First-principles data

PBE+D3(BJ) gives Cs2IBr (space group Pmma) (2 + 2 superlattice) a mean electron mass of 0.30 m_e.

GFN1-xTB (tight binding) predicts that WS2 (space group P63/mmc) (remark: doubtful) has a mean electron mass of 0.86 m_e.

DFT-PBE gives GdScO3 (space group P-3m1) (2 + 2 superlattice) (remark: doubtful) a mean electron mass of 6.61 m_e.

DFT-r2SCAN gives Mg$_{2}$TlInH$_{6}$ (space group P4/mmm) (1 + 1 superlattice) (remark: doubtful: the gap is so narrow that the bands may be inverted) a mean electron mass of 0.25 m_e.

rSCAN gives ordered Ba$_{0.5}$Sr$_{0.5}$O$_{2}$ (space group P4/mmm) (1 + 1 superlattice) a mean electron mass of 0.57 m_e.

DFT-r2SCAN gives MgLaScO$_{4}$ (space group I4mm) (1 + 1 superlattice) a mean electron mass of 0.65 m_e.

GLLB-SC gives Mg3Zn3SSe5 (space group Cm) (1 + 1 superlattice) a mean electron mass of 0.18 m_e.

DFT-PBEsol gives Cd3STeSe (space group Pmm2, #25) ((2+2) SL) a mean electron mass of 0.06 m_e.

r2SCAN+D3(BJ) predicts that RbCuS$_{2}$ (space group Cmcm) has a mean electron mass of 0.74 m_e.

WC predicts that ordered Mg$_{0.25}$Zn$_{0.25}$Cd$_{0.5}$O (space group P$\bar{4}$m2) (1 + 1 superlattice) has a mean electron mass of 0.12 m_e.

DFT (LDA) gives In3GaTe2S2 (space group P3m1) a mean electron mass of 0.10 m_e.

DFT-r2SCAN predicts that LiCuTa2O6 (space group R-3, #148) ((2+2) SL) has a mean electron mass of 0.64 m_e.

MS2 gives ordered Sn$_{0.5}$Ge$_{0.5}$S$_{0.5}$Se$_{0.5}$ (space group Pm) a mean electron mass of 0.32 m_e.

AM05 predicts that Li$_{2}$SrTaNbO$_{7}$ (space group I4mm) (1 + 1 superlattice) has a mean electron mass of 0.41 m_e.

DFT-PBEsol gives Al2LaSbO6 (space group P4/mmm) (1 + 1 superlattice) a mean electron mass of 0.40 m_e.

DFT (LDA) gives ordered CuTa$_{0.5}$Nb$_{0.5}$O$_{3}$ (space group R32) (2 + 2 superlattice) a mean electron mass of 0.56 m_e.

As measured, SiC (alpha, wurtzite, P63mc) has an electron mass of 0.6 m_e (300 K). GFN1-xTB (tight binding) gives silicon carbide (space group P$\bar{6}$m2) a mean electron mass of 0.84 m_e.

Experimentally, In0.5Ga0.5P (alloy, F-43m) has an electron mass of 0.092 m_e (film, optically detected cyclotron resonance). DFT-PBE predicts that ordered In$_{0.5}$Ga$_{0.5}$P (space group Pmc2$_{1}$) (1 + 1 superlattice) has a mean electron mass of 0.07 m_e.

r2SCAN+rVV10 predicts that orthorhombic SiS2 (space group Ibam) has a mean electron mass of 0.86 m_e.

r2SCAN+rVV10 predicts that ordered W$_{0.5}$Mo$_{0.5}$Se$_{0.5}$S$_{0.5}$Te (space group P3m1) (1 + 1 superlattice) has a mean electron mass of 0.86 m_e.

r2SCAN+rVV10 gives LiBiTe$_{2}$ (space group I4$_{1}$/amd) a mean electron mass of 0.06 m_e.

DFT-PBEsol gives NaLaTiSnO6 (space group P4mm) (1 + 1 superlattice) (remark: doubtful) a mean electron mass of 0.66 m_e.

mBJ gives ordered Hf$_{0.5}$Zr$_{0.5}$SnO$_{4}$ (space group P$\bar{1}$) (1 + 1 superlattice) a mean electron mass of 0.51 m_e.

PBE+D3 predicts that ordered Al$_{0.5}$Ga$_{0.5}$As (space group P3m1) (1 + 1 superlattice) has a mean electron mass of 0.08 m_e.